Calculated properties

Within DFT-HSE06, V6RuCo intermetallic (Pm-3, No. 200) is found to have a theoretical energy gap of 0.00 eV.
Within DFT-HSE06, half-Heusler TaIrGe is found to have a theoretical energy gap of 1.62 eV. Experimentally, TaIrGe (F-43m) has a band gap of 1.64 eV (cubic half-Heusler (LiAlSi-type), ceramic, 300 K, UV-vis diffuse reflectance).
Mg2SeS (P-4m2, No. 115) ((3+3) SL) was studied in DFT-PBEsol, where its theoretical energy gap equals 2.70 eV.
Within HISS, Sc2TaAsO8 (Cmmm, No. 65) is found to have a theoretical energy gap of 3.94 eV.
Within HSEsol, La5YAu4Ag2 intermetallic (I4mm, No. 107) is found to have a theoretical energy gap of 0.00 eV.
Within DFT (LDA), copper cadmium zinc oxide (Cu3CdZn2O6) (P3m1, No. 156) is found to have a theoretical energy gap of 0.00 eV.
Within r2SCAN+D3(BJ), SrZrP2O8 (C2/m, No. 12) is found to have a theoretical energy gap of 4.73 eV.
Within DD-r2SCANH, vacancy-ordered double perovskite cesium zirconium bromide is found to have a theoretical energy gap of 5.40 eV. Measurements on Cs2ZrBr6 (Fm-3m) find an optical gap of 3.76 eV (nanostructure, UV-visible absorption onset).
Within HISS+SOC, NbMo2Se2Te4 (P3m1, No. 156) (ε_biax = -1.5% in the (0001) plane) is found to have a theoretical energy gap of 0.00 eV.
Within DFT-HSE06, Ta10MoW intermetallic (C2/m, No. 12) (+1.5% (001) biaxial strain, out-of-plane dimension fixed) is found to have a theoretical energy gap of 0.00 eV.
Within BLYP, Nb2WMoC4 (Cm) is found to have a theoretical energy gap of 0.00 eV.
potassium yttrium lutetium telluride (K3Y2LuTe6) (C2/m, No. 12) was studied in DFT-HSE06, where its theoretical energy gap equals 2.04 eV.
cubic cesium hafnium bromide was studied in DFT-r2SCAN, where its theoretical energy gap equals 3.68 eV.
Mg2ZnHg3Se3Te3 (Cm, No. 8) was studied in DFT-r2SCAN, where its theoretical energy gap equals 0.45 eV.
TiMoSe3Te (P3m1, No. 156) was studied in DFT-HSE06, where its theoretical energy gap equals 0.00 eV.
FeWF6 (Fm-3m) was studied in sX-LDA, where its theoretical energy gap equals 1.80 eV.